InScN₂ (P-4m2), neutral In(Sc) defect, 32 atoms/cell; M11; calculated largest gap near EF 7.377 eV; calculated gap between the highest occupied and lowest unoccupied levels 7.377 eV
SrCuMnGe2 (I-4m2), (100) surface, 6.3 Å film; r2SCAN (remark: doubtful); spin polarization near EF 8.74 %
InScTe₃ (Cmc2₁); r2SCAN+rVV10; V/N 33.0 Å^3/atom
alpha-UO₃ (P-3m1), (10-10) surface plane, film thickness 19.5 Å; r2SCAN; calculated lowest direct band-gap energy E_dir 1.983 eV [experiment: bulk UO3 (P21): band gap 2.17 eV (experimental value quoted from Idriss)]
Al₅GaLa₂ (Amm2), (010) surface plane, film thickness 16.5 Å; rev-vdW-DF2; calculated electronic band gap 0.00 eV
GeSi₁₂C₃ (P1), neutral V(Si) defect (site 9 of 12), relative to the pure elements, supercell of 32 atoms; LDA (remark: doubtful: it includes the strain energy of another functional's geometry); formation energy 1.19 eV
Y₆AsS₅ (C2/m); PBEsol; bulk modulus K 99 GPa
Sn₄PbS₅ (I4); PBEsol; elastic stiffness coefficient c44 16.38 GPa; Poisson's ratio νH in the Hill approximation 0.242; speed of sound (longitudinal, polycrystalline) 3.885 km/s; isotropic aggregate VS 2.267 km/s; Debye temperature derived from elastic moduli 259.0 K
CuScY (P4/nmm), neutral V(Cu) defect, 24 atoms/cell; HSE06; D(E) averaged from about 0.4 eV below to about 0.4 eV above EF 0.835 states/eV per atom
PdBaO₃ (P6₃mc); HSE06; calculated lowest direct band-gap energy E_dir 3.659 eV
NiPtNb₂ (P4/mmm), Pd(Ni) defect, 1/8 substitution; HSE06; substitution energy -0.49 eV
Ga₂Ba₄O (P2₁/m), neutral V(Ga) defect (7-fold site), relative to the pure elements, supercell of 28 atoms; LDA (remark: doubtful: it includes the strain energy of another functional's geometry); formation energy 1.69 eV
Al₂PtHf₆ (P-62m), Cd(Al) defect, 1/6 substitution; HSE06; D(E) averaged from about 0.4 eV below to about 0.4 eV above EF 0.658 states/eV per atom
AgAu₂Mg₂ (P4/mbm); r2SCAN+SOC (remark: doubtful); D(E) averaged from about 0.4 eV below to about 0.4 eV above EF 0.271 states/eV per atom
PuBr3-type NdBr₃, atomically thin sheet, 2-layer; rVV10 (remark: doubtful); electron effective mass 3.10 m0
Co4Zn (I4/m), (100) surface, 8.3 Å film; MACE-MPA-0 (machine-learned potential); surface energy γ 2.05 J m⁻²
VSnInBr₆ (P312), Se(Br) defect, 1/18 substitution; rev-vdW-DF2; calculated largest gap near EF 0.502 eV; calculated gap between the highest occupied and lowest unoccupied levels 0.000 eV
AlGa₃In₃Sb₇ (Cm), neutral Ga(Sb) defect (site 6 of 7), 42 atoms/cell; r2SCAN; average nearest-neighbor outward relaxation at the defect site -0.164 Å; maximum change in position of a host atom 0.201 Å
Zr₃Rb₆S₂F₁₆ (P1), middle dopant–dopant configuration; HSE06; calculated largest gap near EF 3.971 eV; calculated gap between the highest occupied and lowest unoccupied levels 3.971 eV
Al₂In₃P₄Sb (R3m); PBEsol; formation enthalpy -0.23 eV/atom
GaTi₃N (P4/mbm), (100) surface plane, film thickness 11.3 Å; PBEsol; D(E) averaged from about 0.2 eV below to about 0.2 eV above EF 0.975 states/eV per atom
WTaN₂ (Cmc2₁), (110) surface plane, film thickness 4.1 Å; PBEsol; surface energy γ 2.77 J m⁻²
ZrTiC2 (R-3m), (11-20) surface, 8.0 Å film; r2SCAN+rVV10; work function Φ 3.78 eV
NbZrSe₂Te₂ (P2/m), neutral V(Se) defect, 24 atoms/cell; HSE12; D(E) averaged from about 0.4 eV below to about 0.4 eV above EF 0.277 states/eV per atom
In₂Rb₂As₂O (C2/m), N(O) defect, 1/4 substitution; optPBE-vdW; total magnetic moment per cell 0.986 Bohr magnetons; largest on-site spin moment 0.333 Bohr magnetons
Fr₂SiCl₆ (Fm-3m), Se(Cl) defect, 1/24 substitution; r2SCAN0 (remark: doubtful); calculated largest gap near EF 2.610 eV
CaScTiPt2 (I-4m2); r2SCAN+SOC; V/N 21.1 Å^3/atom
Zr₄C₂PSe (P-6m2); r2SCAN; unit-cell edge length a 3.470 Å; unit-cell edge length c 12.40 Å; density ρ 6.407 g cm⁻³; mean nearest-neighbour (NN) spacing 2.446 Å; average nearest-neighbor distance around P (CN = 6) 2.674 Å
CuBC₄N₄ (P-43m), Br(Cu) defect, 1/4 substitution; optB88-vdW (remark: doubtful: it includes the strain energy of another functional's geometry); substitution energy 2.83 eV
InAlB₄N₂Sb₄ (Cm); HISS (remark: doubtful: it includes the strain energy of another functional's geometry); enthalpy of mixing ΔH_mix from the P3m1 end members AlB₂NSb₂ and InB₂NSb₂ -11.98 meV atom⁻¹
PbGeTeO6 (P312), (11-20) surface, 5.1 Å film; LDA; calculated electronic band gap 2.71 eV
Hf4TiN4 (I4/m); PET-MAD-S 1.6 (machine-learned potential); lowest zone-centre optic mode frequency (negative when imaginary) 127.0 cm⁻¹